Computed values

When NaNbO3 (Pbcm) is measured, the volume is 11.89 Å³/atom (diffraction). PW91 gives NaNbO3 (R3m) a mean atomic volume of 12.7 Å³ per atom. Measurements on PdCu3 (disordered fcc (A1), Fm-3m) find a Debye temperature of 323 K (calorimetric). PET-MAD-S 1.6 (machine-learned potential) gives L12 PdCu3 (Pm-3m) a polycrystalline longitudinal sound velocity of 4.586 km s⁻¹, a transverse acoustic velocity vT in polycrystalline form of 2.337 km s⁻¹ and a Debye temperature from elastic constants of 337.2 K.